DFT-PBE gives a (010)-oriented surface of In4NPAs2 in Cm (8.3 Å slab) an EA of 4.35 eV.

DFT-PBE gives Hg2As3I in C2/c a lowest Γ-point phonon frequency excluding acoustic modes (imaginary reported as negative) of 25.16 1/cm.

PBE+SOC predicts that an isolated sheet of titanium diselenide (TiSe2) has a D(E) averaged from about 0.4 eV below to about 0.4 eV above E_F of 0.282 states/eV per atom.

In the lab, AgCl (Fm-3m) shows an ionisation energy of 7.55 eV (UPS). DFT-PBE predicts that a (001)-oriented surface of rock-salt silver(I) chloride (8.4 Å slab) has a VBM depth below vacuum of 5.60 eV.

DFT-PBE predicts that a neutral missing Pt atom in L10 NiPt (Pt-rich environment, 32 atoms per supercell) has a formation energy of 1.73 eV.

r2SCAN+D3(BJ) gives the (10-10) surface of HgZnSe2 in P63mc (7.2 Å film) (remark: doubtful: it includes the strain energy of another functional's geometry) a specific surface energy of 0.39 J/m^2.

PET-OMat-S (machine-learned potential) gives La3FeO6 in R3 an elastic constant C44 of 40.21 GPa and a ν (Hill average) of 0.333.

When Ni2TlS2 (I4/mmm) is measured, the volume is 18.36 Å³/atom (diffraction). DFT-PBEsol gives Ni2TlS2 in I4/mmm a volume per atom of 17.3 Å³/atom.

DFT-PBE predicts that CrAu4 in I4/m has a heat of formation of 0.03 eV/atom.

DFT-r2SCAN predicts that the (0001) surface of BaPb3 in R-3m (14.3 Å film) (remark: doubtful: it includes the strain energy of another functional's geometry) has a specific surface energy of 0.39 J/m^2.

PBE+D3(BJ) gives an isolated sheet of ZrTiSn2S8 in P2 (number of layers: 2) a VBM depth below vacuum of 6.58 eV.

HSE06@PBE predicts that a (010)-oriented surface of Ga6PAs5 in Cm (18.2 Å slab) has a calculated bandgap of 1.46 eV.

MACE-MPA-0 (machine-learned potential) predicts that B on the Si site in SiCO4 in C222_1 (1 out of 4) has a substitution energy of 2.64 eV.

DFT-PBEsol predicts that a (100)-oriented surface of CaPd2Si2 in I4/mmm (6.2 Å slab) has a work function of 3.99 eV.

DFT-HSE06 gives an isolated sheet of SnGe5S3Se3 (remark: doubtful: the k-points may have missed a band edge, or a crossing of bands) an EA of 3.04 eV.

DFT-PBEsol gives a (110)-oriented surface of Th3B2C3 in P2/m (5.2 Å slab) a work function of 2.38 eV.